trigonal Pt2Al3 (P-3m1), at 12 GPa
functional: DFT-PBE
ΔV/V0: -6.494 %

tetragonal Bi2FeAlO6 (P4/mmm), at 8 GPa
functional: DFT-PBE
density of states within about 0.2 eV of the Fermi energy: 0.301 states/eV per atom
spin polarization near EF: -57.44 %

monoclinic Al2TaNbO8 (Cm)
functional: DFT-PBEsol
a-axis length: 12.15 Å
cell parameter along the b axis: 3.775 Å
lattice constant c: 6.462 Å
density ρ: 5.362 g/cm³
mean nearest-neighbor separation: 1.863 Å
lattice parameter β (conventional cell): 107.8 degrees

B2 nickel monoaluminide
functional: DFT-PBEsol
a-axis length: 2.863 Å
density ρ: 6.061 g/cm³
mean nearest-neighbor separation: 2.480 Å
lab value: a = 2.88 Å, density 5.869 g/cm³

monoclinic Sc3In2N5 (C2/m)
functional: DFT-PBEsol
shortest Sc–neighbor distance in the first coordination shell: 2.201 Å
distance from scandium to the furthest atom in its first coordination sphere: 2.294 Å

beta-indium monoselenide, (0001) plane strained biaxially by +1.5%, remaining dimensions unchanged
functional: PBE+D3(BJ)
mean nearest-neighbor separation: 2.674 Å
shortest Se–neighbor distance in the first coordination shell: 2.674 Å
distance from selenium to the furthest atom in its first coordination sphere: 2.674 Å

B2 AlCo (Pm-3m)
functional: DFT-PBE
density ρ: 6.152 g/cm³
mean nearest-neighbor separation: 2.470 Å
a-axis length: 2.852 Å
mean distance d_avg of the 8 nearest atoms from the Al site: 2.470 Å
lab value: density 6.04 g/cm³, a = 2.862 Å (CsCl type)

paraelectric hexagonal YGaO3
functional: DFT-PBE
average volume per atom: 12.7 Å³/atom

trigonal InGaBAs3 (P3m1)
functional: PET-OMAD-S (machine-learned potential)
E_f: 0.08 eV atom⁻¹

rhombohedral CsCrS2 (R-3m)
functional: DFT-PBEsol
harmonic mean of the directional hole effective masses: 1.294 m_0

PtPdFe2 (C2/m)
functional: DFT-PBEsol
density ρ: 12.82 g/cm³
mean nearest-neighbor separation: 2.645 Å
a-axis length: 8.737 Å
cell parameter along the b axis: 2.684 Å
lattice constant c: 4.638 Å
lattice parameter β (conventional cell): 100.2 degrees

orthorhombic YbScSi2 (Amm2), (100) biaxial strain, ε = +1.5%
functional: SCAN
remark: 4f levels left out
calculated band gap Eg: 0.00 eV